Calculated properties

formula  symmetry  case  theory  remark  result  lab value
MgCd2ZnS4  Pmmm, #47  at p = 3 GPa  hybrid DFT (HSE06)  -  computed energy band gap 1.2 eV  -
KGeSbBr2  P-6m2, #187  at p = 1.5 GPa  DFT (PBE)  -  lattice parameter along the a axis 4.725 Å; c lattice constant 9.109 Å; mass per unit volume 3.708 g/cm^3; average nearest-neighbor distance ⟨d_NN⟩ 2.846 Å; avg. NN distance at the Sb site (3 neighbors) 2.728 Å  -
NaLaHf2O6  P4/mmm  -  DFT (PBEsol)  doubtful  direction-averaged hole mass m_h (harmonic mean) 1.591 m_e  -
Cr4Ni2B  Fd-3m  -  DFT (PBE)  -  magnetic moment 0.0 μ_B/atom  -
Ga4N2PAs  P3m1, #156  under uniaxial strain of +2.25% in the [0001] direction, other dimensions fixed  DFT-LDA  -  DOS within ~0.2 eV of E_F 0.086 states/eV per atom; E_strain 5.777 meV per atom; axial stress under uniaxial loading (tensile positive) 4.963 GPa  -
Zn2SSe  P3m1  -  DFT (PBEsol)  -  formation enthalpy -0.7 eV atom⁻¹  -
MgZnSe2  P3m1, #156  +2.25% strain applied along the [11-20] axis  DFT (PBE)  -  cell volume per atom 25 Å3/atom  -
In2GaAlS6  P-6m2, #187  at p = 2 GPa  revPBE+D3(BJ)  -  effective mass of electrons 0.12 m_e  -
CaI2  Pnnm, #58  -  PET-OMAD-S (machine-learned potential)  -  Hill shear modulus 7.19 GPa; aggregate Young's modulus Y (VRH) 18.98 GPa; ν_VRH 0.320; polycrystalline longitudinal sound velocity 2.573 km/s; transverse wave speed c_T in a polycrystalline solid 1.324 km/s; elastic Debye temperature θ_D 129.4 K  -
Zn2HfSnO6  R3, #146  (11-20)-plane biaxial strain: -0.8%  MACE-MPA-0 (machine-learned potential)  -  E_strain 1.128 meV per atom; mean in-plane stress σ_∥ (positive = tensile) -1.906 GPa  -
Mo4Cr4CN7  P3m1  +2.4% biaxial strain in the (0001) plane  DFT (PBE)  doubtful  strain perpendicular to the (0001) plane -1.185 %  -
PdGeO2  R-3m, #166  (0001)-plane biaxial strain: -2.4%  DFT (r2SCAN)  -  computed energy band gap 0.0 eV  -
SrFeO2  P4/mmm, #123  -  DFT (PBEsol)  -  magnetic moment 0.7 μ_B/atom  -
anatase-type SnO2  I41/amd  -  PBE0+D3(BJ)-ATM  -  computed energy band gap 4.0 eV  SnO2 (rutile, P42/mnm): band gap 3.5 eV
OsAl2  Immm  -  PET-OMat-S (machine-learned potential)  -  cell volume per atom 16 Å3/atom  -
HfWTi2O8  Pm, #6  -3% strain applied along the [100] axis  DFT (PBEsol)  -  computed energy band gap 0.0 eV  -
MnS  I-4m2, #119  -  DFT (PBE)  -  cell volume per atom 21 Å3/atom  MnS (F-43m): volume 21.95 Å³/atom (diffraction)
Ga3AlP4  Amm2, #38  at p = 1.5 GPa  DFT-LDA  -  direction-averaged hole mass m_h (harmonic mean) 0.239 m_e  -
Hf2Ni3Si4  Cmce, #64  (001) plane strained biaxially by +3%, remaining dimensions unchanged  DFT (PBE)  -  DOS within ~0.4 eV of E_F 0.439 states/eV per atom; E_strain 27.80 meV per atom; mean in-plane stress σ_∥ (positive = tensile) 10.20 GPa  -
BiScO3  R3m, #160  lattice parameters set to BiRuO3 values  DFT (PBE)  -  computed energy band gap 2.6 eV  -
NbSSe  -  isolated sheet  DFT-LDA  doubtful  work function Φ 6.1 eV  -
WSe2  -  isolated sheet  DFT-LDA  -  average nearest-neighbor distance ⟨d_NN⟩ 2.507 Å; out-of-plane distance between the outermost atoms 3.330 Å; lattice parameter along the a axis 3.247 Å; avg. NN distance at the Se site (3 neighbors) 2.507 Å  -
Cd2ZnTe3  Imm2, #44  (010)-plane biaxial strain: -2%  DFT (PBEsol)  -  effective mass of electrons 0.07 m_e  -
YTaO4  C2/m  -  MACE-MPA-0+D3(BJ) (machine-learned potential)  -  bulk elastic modulus 148 GPa  -